First-principles data

We ran evGW0 from r²SCAN on I2O5 in P2_1/c, #14 and found that its minimum direct band gap (evGW0) is 4.70 eV.
We ran evGW0 from r²SCAN on ordered Mg0.25Zn0.75O in Pm-3m, #221 and found that its minimum direct band gap (evGW0) is 5.07 eV. In experiments on Mg0.25Zn0.75O (alloy, wurtzite, P63mc), the band gap is 3.8 eV (film, 300 K, optical absorption).
We ran evGW0 from r²SCAN on TeCl4 in Fdd2, #43 and found that its minimum direct band gap (evGW0) is 4.40 eV.
When B8 MgTe is calculated with evGW0 from PBE, the minimum direct band gap (evGW0) is 3.19 eV. Experiment gives MgTe (F-43m) a band gap of 3.6 eV.